Calculated properties

compound & space group & case & expt. & theory & remark & result \\
\hline
SnSe & P3m1 & +1.2% biaxial strain in the (0001) plane & unstrained SnSe (Fm-3m): volume = 27.27 Å³/atom (diffraction) & r2SCAN+rVV10 & - & V/N 30.8 Å3/atom \\
Cd2C & Fm-3m & - & - & HSE06 & - & average DOS within approximately ±0.4 eV of the Fermi level 0.065 states/eV per atom; maximum zone-centre phonon frequency ω_max of the modelled cell 397.5 cm-1 \\
Pb₂CaS₃ & P3̄m1 & - & - & PBEsol & doubtful & static dielectric constant 42.0 \\
AlInGaBAs₄ & Pm & - & - & PET-OMat-S (machine-learned potential) & - & V/N 22.3 Å3/atom \\
V₃Pd & Pm3̄n & same cell size and shape as V₃Ni & - & r²SCAN & - & average DOS within approximately ±0.2 eV of the Fermi level 1.447 states/eV per atom \\
CaPbF₆ & Fm3̄m & pressure: 8 GPa & - & BLYP & - & computed energy band gap 3.94 eV \\
CdZnSSe & Pmm2 & +2.4% biaxial strain parallel to (001), zero out-of-plane strain & Cd0.5Zn0.5S0.5Se0.5 (wurtzite, P63mc): band gap = 2.43 eV (film, 300 K, optical transmission) & PBEsol+D3(BJ) & - & computed smallest direct gap 0.760 eV \\
KInS2 & I-4m2 & - & - & PBEsol & - & bulk modulus B0 34 GPa \\
CdSe & R3m & -3% uniaxial deformation along [11̄00] & unstrained CdSe (phase not stated): band gap = 1.7 eV (bulk macrocrystals) & optB88-vdW & - & computed energy band gap 0.41 eV \\
ScNi₄Au & F4̄3m & - & - & SevenNet-0 (machine-learned potential) & - & minimum optical phonon frequency ω_min at the Γ point (imaginary modes negative) 79.22 cm-1 \\
ScAlN₂ & P4/mmm & (001)-plane biaxial strain: -1.2% & - & MGGAC & - & computed energy band gap 1.38 eV \\
zinc-blende InSb & F-43m & at 2 GPa & InSb (F-43m) at ambient pressure: volume = 34.12 Å³/atom (diffraction) & PET-OMAD-S+D3(BJ) (machine-learned potential) & - & V/N 32.1 Å3/atom \\
Mg₃SSe₂ & P3m1 & - & - & WC & - & V/N 25.4 Å3/atom \\
Ga₄AlP₄As & I4̄m2 & - & - & PET-OMAD-S (machine-learned potential) & without LO-TO splitting & ω_max(Γ) 443 cm-1 \\
Sn₃ZnO₄ & Amm2 & - & - & r2SCAN+D3(BJ) & without LO-TO splitting & ω_max(Γ) 532 cm-1 \\
In₄NP₂As & R3m & pressure: 4 GPa & - & GFN1-xTB (tight binding) & - & V/N 23.1 Å3/atom \\
SrPt₃Ga₂ & P6/mmm & - & - & HSE06 & - & average DOS within approximately ±0.2 eV of the Fermi level 0.224 states/eV per atom \\
NbRhIr₂ & P4/mmm & same cell size and shape as NbRhCo₂ & - & rSCAN & - & average DOS within approximately ±0.2 eV of the Fermi level 0.320 states/eV per atom; mean magnitude of the group velocity on the Fermi surface 7.715 10⁵ m/s \\
K₂FeGeTe₄ & I4̄2m & -1% uniaxial deformation along [001] & - & HSE06 & doubtful: the cell isn't fully relaxed & V/N 33.2 Å3/atom \\
Ca₂IrB & R3m & - & - & mBEEF & doubtful & mean magnitude of the group velocity on the Fermi surface 3.914 10⁵ m/s \\
SnF₄ & I4̄3m & pressure: 6 GPa & - & PBEsol+D3(BJ) & - & minimum optical phonon frequency ω_min at the Γ point (imaginary modes negative) -155.7 cm-1 \\
Al3BP3As & Pmm2 & +1.5% biaxial strain in the (001) plane & - & r²SCAN & - & longest center-to-vertex distance in the As coordination polyhedron 2.418 Å; relative change in the (001) interplanar spacing -1.197 % \\
HfV₄W & F4̄3m & - & - & HSE03 & - & computed energy band gap 0.00 eV \\
FeBe₃ & P4/mmm & - & - & rev-vdW-DF2 & not the ground state & V/N 8.4 Å3/atom \\